First-principles data

According to RPBE, a (001) film of FeB (about 7 Å thick, with P for the outermost B) has a work function of 4.77 eV.

According to PET-OMAD-S (machine-learned potential), CuGaSeTe (Cc) (remark: without LO-TO splitting) has a highest phonon wavenumber at q = 0 (without LO–TO splitting) of 228 cm-1.

According to DFT (PBE), the point defect Vac_N^0 in a sheet of B1 N1 (under +1.6% of biaxial strain in its plane, 32-atom cell) has a total spin magnetic moment of the cell of 1 μ_B and a largest atomic spin magnetic moment of 0.098 μ_B.

At the DFT (r2SCAN) level, Al3 As1 Bi1 Sb1 (P3m1) shows a calculated E_g of 0.28 eV.

According to DFT (PBE), Ge2 Si4 W3 (010) (Fmm2) (6.9 Å film) has a density of electronic states g(E) within roughly 0.2 eV on either side of the Fermi level of 0.703 states/eV per atom.

According to DFT (PBE), the point defect Bi_Ge in Ge1 N2 O1 Si1 (Cm) (16.7% Bi) has a lattice parameter a of 5.687 Å, a unit-cell edge length b of 9.317 Å, a c lattice constant of 5.083 Å, a mean distance between the dopant and its 4 nearest neighbours of 2.179 Å and an atomic volume change ΔΩ/Ω_0 of 2.797 %.

At the DFT (PBE) level, delta-AuSn (P63/mmc) shows a ΔE_f of -0.18 eV/atom. Experimentally, it has a formation enthalpy of -30.5 kJ/mol (hexagonal, 298 K).

At the MACE-MPA-0 (machine-learned potential) level, Fe1 Pd1 (10-10) (P63/mmc) (4.6 Å film) shows a surface energy σ of 1.39 J/m².

At the DFT (PBE) level, the (110) surface of RhPtAl2 (P4/mmm) (6.6 Å film) shows a work function of 4.84 eV.

At the DFT (PBEsol) level, ordered AlP0.25Sb0.5As0.25 (Pmm2) shows a conduction-band effective mass of 0.16 m_0.

At the DFT (PBEsol) level, the point defect P_Se (site 2 of 2) in Cd3 Se1 Te2 (P3m1) (1 in 6) shows a substitution energy E_sub of 1.82 eV.

According to DFT (PBE), the point defect Vac_Ge^0 in Ge3 Ti5 (P63/mcm) (32-atom cell, Ge-rich) (remark: doubtful: it includes the strain energy of another functional's geometry) has a defect formation energy of 3.55 eV.

According to DFT (PBE), rocksalt TaC (001) (6.7 Å film) has a density of electronic states g(E) within roughly 0.2 eV on either side of the Fermi level of 0.325 states/eV per atom.

According to DFT (PBEsol), ordered Sc0.5Al0.5N (I41/amd) has a calculated minimum vertical band gap of 0.968 eV.

According to DFT (PBEsol), CuPt-ordered GaP0.5As0.5 (11-20) (4.0 Å film) has a surface energy σ of 0.71 J/m².

At the DFT (PBEsol) level, a neutral Co vacancy in NiCo2Si6 (P-3m1) (36-atom cell, from the pure elements) shows a defect formation energy of 2.76 eV.

According to DFT (r2SCAN), Ga substituting for Al (next to 9 Al and 2 Ru) in RuCuAl12 (Amm2) (1 in 48) has a density of electronic states g(E) within roughly 0.4 eV on either side of the Fermi level of 0.388 states/eV per atom.

According to DFT (r2SCAN), Ag1 P1 S3 (C2/m) has a mean bond length at the P site for 4-fold coordination of 2.060 Å.

At the DFT-LDA level, the point defect Zn_Hf^0 in Ca1 Hf1 Ir1 Zn1 (F-43m) (32-atom cell, from the pure elements) (remark: doubtful: it includes the strain energy of another functional's geometry) shows a defect formation energy of 0.85 eV.

At the PBE+D3(BJ) level, a neutral Li vacancy (next to 3 Bi and 9 Li) in Li5Bi (R32) (24-atom cell, Bi-rich) (remark: doubtful: it includes the strain energy of another functional's geometry) shows a defect formation energy of 0.38 eV.

At the DFT (PBE) level, Ag2 Ba1 Se4 Sn1 (I222) shows an average volume per atom of 29.5 Å³/atom. Measurements on Ag2 Ba1 Se4 Sn1 (I222) find a volume of 27.81 Å³/atom (298 K, diffraction).

At the DFT (PBE) level, the point defect Vac_Ti^0 (11-fold site) in P1 Ti2 (P-62m) (27-atom cell, P-rich) shows a defect formation energy of 0.60 eV.

According to DFT (PBEsol), FeB-type TiSi (100) (Pnma) (9.7 Å film) has a density of electronic states g(E) within roughly 0.2 eV on either side of the Fermi level of 0.555 states/eV per atom.

According to SevenNet-l3i5 (machine-learned potential), P substituting for O (site 3 of 5) in SiO2 (C2) (1 in 16) has a substitution energy E_sub of 5.67 eV.

According to DFT (PBE), In2 N5 Sc2 Y1 (100) (C2/m) (14.2 Å film) has an avg. NN distance r_NN of 2.227 Å, a film thickness (nucleus to nucleus) of 12.88 Å and a shortest interatomic contact of 2.036 Å.

According to MACE-MPA-0+D3(BJ) (machine-learned potential), Bi1 Nb1 O4 (P2/c) has a ΔE_f of -2.28 eV/atom.

At the DFT (PBEsol) level, ordered Mg0.2Hg0.8Te (I-4m2) shows an average volume per atom of 34.4 Å³/atom.

According to DFT (PBEsol), a neutral S vacancy (site 1 of 3) in Ti6SeS5 (P-6m2) (36-atom cell) has a density of electronic states g(E) within roughly 0.4 eV on either side of the Fermi level of 0.660 states/eV per atom.

According to hybrid DFT (HSE06), the (11-20) surface of In2AsSb (P3m1) (8.9 Å film) has a CBM depth below vacuum of 3.67 eV.

At the TPSS level, the point defect Cu_Mg in B2 Mg1 O6 Ti1 (R-3) (25% Cu) shows a total spin magnetic moment of the cell of 1 μ_B and a largest atomic spin magnetic moment of 0.672 μ_B.

According to DFT (PBE), ordered Si0.5Sn0.5 (R-3m) has a density of electronic states g(E) within roughly 0.4 eV on either side of the Fermi level of 0.238 states/eV per atom.

At the DFT (PBE) level, C49 ZrSi2 (001) (5.5 Å film) shows a density of electronic states g(E) within roughly 0.2 eV on either side of the Fermi level of 0.519 states/eV per atom.